{"formula": "rock-salt zirconium monocarbide", "case": "P = 15 GPa", "measured": "ZrC (Fm-3m) at ambient pressure: zone-centre TO phonon = 13 THz (zone-centre optical mode, TO and LO not distinguished)", "xc": "DFT (LDA)", "remark": "without LO-TO splitting", "highest optical phonon frequency at Γ [cm-1]": 497}
{"formula": "InGaNAs", "sg": "P3m1", "xc": "DFT-PBEsol", "remark": "without LO-TO splitting", "highest optical phonon frequency at Γ [cm-1]": 475}
{"formula": "MoN (molybdenum mononitride)", "sg": "P63/mmc", "case": "biaxially strained by -1.6% in the (0001) plane", "xc": "PET-OMAD-S (machine-learned potential)", "remark": "without LO-TO splitting", "highest optical phonon frequency at Γ [cm-1]": 631}
{"formula": "Al5C3N", "sg": "P63/mmc", "case": "+2% uniaxial strain along [0001]", "measured": "unstrained Al5C3N (P63mc): highest zone-centre phonon = 855 cm⁻¹ (powder, Raman backscattering)", "xc": "DFT-PBEsol", "remark": "without LO-TO splitting", "highest optical phonon frequency at Γ [cm-1]": 797}
{"formula": "ordered Ge0.875Si0.125", "sg": "Amm2", "case": "sheared by +6.75% between the [001] and [100] axes", "xc": "DFT-r2SCAN", "remark": "without LO-TO splitting", "highest optical phonon frequency at Γ [cm-1]": 404}
{"formula": "Sb2TaOsO8", "sg": "I-4", "xc": "SevenNet-l3i5 (machine-learned potential)", "remark": "without LO-TO splitting", "highest optical phonon frequency at Γ [cm-1]": 799}
{"formula": "ordered CuIn0.5Al0.5O2", "sg": "C2/m", "case": "biaxially strained by -0.5% in the (001) plane", "xc": "SevenNet-0 (machine-learned potential)", "remark": "without LO-TO splitting", "highest optical phonon frequency at Γ [cm-1]": 678}
{"formula": "TaAl3", "sg": "Cmmm", "xc": "PET-OMat-S (machine-learned potential)", "remark": "without LO-TO splitting", "highest optical phonon frequency at Γ [cm-1]": 347}
{"formula": "Cd2AsBr", "sg": "P3m1", "case": "biaxially strained by -0.5% in the (0001) plane", "xc": "DFT-PBEsol", "remark": "without LO-TO splitting", "highest optical phonon frequency at Γ [cm-1]": 215}
{"formula": "SnF2 (tin(II) fluoride)", "sg": "P41212", "case": "[100] axis strained uniaxially by -1.6%", "xc": "DFT-PBE", "remark": "without LO-TO splitting", "highest optical phonon frequency at Γ [cm-1]": 414}
{"formula": "Cr4Sn2CN", "sg": "P-3m1", "xc": "PET-OMat-S (machine-learned potential)", "remark": "without LO-TO splitting", "highest optical phonon frequency at Γ [cm-1]": 610}
{"formula": "ordered Sn0.5Si0.5S2", "sg": "F-43m", "xc": "MACE-MPA-0 (machine-learned potential)", "remark": "without LO-TO splitting", "highest optical phonon frequency at Γ [cm-1]": 392}